Calculated properties

- MoVC2 (No. 160): PET-MAD-S 1.6 (machine-learned potential) (remark: without LO-TO splitting) highest zone-center phonon frequency 602 cm-1
- B2 PdCu (No. 221), uniaxially strained by +2% along [110]: PBE mean Fermi velocity 3.932 10⁵ m/s, Drude plasma energy (mean over directions) 5.637 eV, resistivity times mean free path, ρλ (mean over directions) 10.64 10⁻¹⁶ Ω m², energy relative to the unstrained cell 2.092 meV/atom, uniaxial stress, positive in tension 2.383 GPa
- YNiSb (No. 216), uniaxially strained by -1.5% along [001]: HSEsol calculated smallest direct gap 1.600 eV
- NaInSe2 (No. 166), ε_biax = +2.4% in the (0001) plane: HSE06@PBE calculated band gap 1.79 eV
- lead sulfide (PbS) (No. 131): PBEsol density of states within about 0.2 eV of the Fermi level 0.635 states/eV per atom, mean Fermi velocity 3.700 10⁵ m/s
- Hf2CO (P-3m1): PBEsol resistivity times mean free path, ρλ (in the basal plane) 28.88 10⁻¹⁶ Ω m², resistivity times mean free path, ρλ (along c) 12.12 10⁻¹⁶ Ω m², Poisson's ratio (Hill average) 0.255, longitudinal speed of sound in a polycrystal 5.446 km/s, transverse speed of sound in a polycrystal 3.122 km/s, elastic Debye temperature 451.6 K
- zinc-blende BeSe (F-43m), at 4 GPa: LDA bulk modulus 99 GPa; vs measured: BeSe (zinc blende (B3), F-43m) at ambient pressure: bulk modulus = 92.2 GPa (powder, 300 K)
- BaAlSiH (No. 156): HSE06 calculated band gap 1.14 eV
- alpha-magnesium hydride (No. 136), +6.75% [001]/[100] shear strain: LDA calculated band gap 3.15 eV
- Mo2CAl (No. 187): LDA formation energy -0.13 eV/atom
- Sc2PC2 (No. 139): r2SCAN formation energy -0.59 eV/atom
- cubic lithium sulfide: PBEsol bulk modulus 42 GPa; vs measured: bulk modulus = 52 GPa
- ScAlN2 (P3m1): PBEsol mean electron effective mass 1.08 m_e
- hcp Cd (P63/mmc): PBEsol lowest optical phonon at the zone centre (negative if imaginary) 37.99 cm⁻¹
- omega-titanium, under 6 GPa: PET-OMAD-S (machine-learned potential) elastic constant C44 42.91 GPa, Poisson's ratio (Hill average) 0.308, longitudinal speed of sound in a polycrystal 6.408 km/s, transverse speed of sound in a polycrystal 3.373 km/s, elastic Debye temperature 448.9 K; vs measured: Ti (P6/mmm) at ambient pressure: C44 = 70.5 GPa (300 K, measured polycrystal stiffness); Ti (P63/mmc) at ambient pressure: Poisson's ratio = 0.34 (>99% purity), longitudinal speed of sound = 6070 m/s (298 K), transverse speed of sound = 3125 m/s (298 K); Ti (phase not stated) at ambient pressure: Debye temperature = 420 K (mostly from low-temperature calorimetry)
- NaCl-type magnesium selenide, +3% [110] uniaxial strain, lateral dimensions fixed: GW (G0W0 from PBEsol) calculated band gap 2.58 eV; vs measured: unstrained MgSe (zincblende, F-43m): band gap = 4.0 eV